DFT results

| formula | symmetry | system | theory | remark | result | lab value |
|---|---|---|---|---|---|---|
| Ta2O5 | C2/m | -1.5% biaxial strain in the (010) plane | HSE06 | - | mean atomic volume 17.7 Å³/atom | unstrained Ta2O5 (Pmmm): volume 12.73 Å³/atom (diffraction) |
| Cu2Ge3Se5 | R-3m | - | PBEsol | - | mean atomic volume 18.8 Å³/atom | - |
| Sc2IrCo | P4/mmm | - | PBEsol | - | lowest optical-branch frequency at the BZ center (negative for an imaginary mode) 130.1 cm⁻¹ | - |
| Sr2CuSb2O8 | C2/m | - | MACE-MPA-0 (machine-learned potential) | without LO-TO splitting | highest Γ-point phonon frequency 762 cm⁻¹ | - |
| Ti4Mn3Pd | P4/mmm | -1.6% uniaxial strain along [110] | PBEsol | - | D(E) averaged from about 0.2 eV below to about 0.2 eV above EF 0.700 states/eV per atom; spin polarisation of the electronic states near the Fermi level -20.71 %; max. atomic spin moment ms 0.260 μ_B; elastic strain energy 3.480 meV/atom; uniaxial stress σ (positive in tension) -4.755 GPa | - |
| Cu2CrSe4 | Ama2 | - | LDA | doubtful: it includes the strain energy of another functional's geometry | energy difference ΔE with respect to the I-42m ordered configuration 134.1 meV/atom | - |
| Ta2VWN4 | P3m1 | - | PBEsol | - | mean atomic volume 9.9 Å³/atom | - |
| fcc Pd | - | +0.75% biaxial strain in the (111) plane | MEAM (force field) | - | elastic strain energy 1.409 meV/atom; mean biaxial stress (tension positive) 1.995 GPa | - |
| dolomite-type MgCdC2O6 | - | -4.5% uniaxial strain along [11-20], other dimensions held | PBEsol | - | conduction-band effective mass 0.93 m₀ | - |
| FeMnPt3Ni | P4mm | at 2 GPa | PBEsol | not the ground state | net magnetic moment μ 1.14 Bohr magnetons per atom | - |
| LaNiO6Cl | P312 | - | r2SCAN | not the ground state | hole effective mass mh* harmonically averaged over directions 4.175 m₀; VRH shear modulus G 54.12 GPa; aggregate Young's modulus Y (VRH) 144.6 GPa; C11 247.9 GPa; C12 133.1 GPa; C13 93.03 GPa | - |
| Ni6InSb | P4/mmm | - | TPSS | doubtful: it includes the strain energy of another functional's geometry | formation enthalpy -0.15 eV per atom | - |